DFT results

According to DFT (r2SCAN), Cr3Si-type Mo3Pt (+2% isotropic strain within the (111) plane) has a theoretical band gap of 0.0 eV. In the lab, unstrained Mo3Pt (A15, Pm-3n) shows a band gap of 0 eV (a metal, no gap).
According to PET-OMat-S (machine-learned potential), ZrVN2 (space group Pmmn) has a cell volume per atom of 10 Å³ per atom.
At the AM05 level, greenockite (cadmium(II) sulfide) (+3% [11-20] uniaxial strain) shows a cell volume per atom of 25 Å³ per atom. In experiments on unstrained CdS (P63mc), the volume is 25.12 Å³/atom (diffraction).
According to DFT (PBEsol), cubic F3NbRb (space group Pm-3m, no. 221) (at 4 GPa) has a N(E) within ~0.2 eV of EF of 1.133 states/eV per atom.
According to PET-OMAD-S (machine-learned potential), tetragonal AgLaPb5 (space group P4/mmm, no. 123) (+0.75% isotropic strain within the (001) plane) has an E(ε) − E(0) of 0.347 meV atom⁻¹ and a direction-averaged in-plane stress σip (positive for tension) of 0.252 GPa.
According to r2SCAN+rVV10, monoclinic AlInN3Sc (space group Cm, no. 8) (Cm ordering, 29% unlike pairs) has an average electron effective mass of 0.27 m_0.
According to SCAN, a two-dimensional structure of BiSbSe3 (isotropic in-plane strain of +3%) has an ionization energy of 5.9 eV.
At the DFT (PBEsol) level, rhombohedral Ag3AuIn (space group R3m, no. 160) ((0001) in-plane biaxial strain of +3%, no out-of-plane cell relaxation) shows an average nearest-neighbor distance ⟨dNN⟩ of 2.899 Å, a shortest center-to-vertex distance in the In coordination polyhedron of 3.021 Å and a largest In–ligand distance in the first coordination shell of 3.060 Å.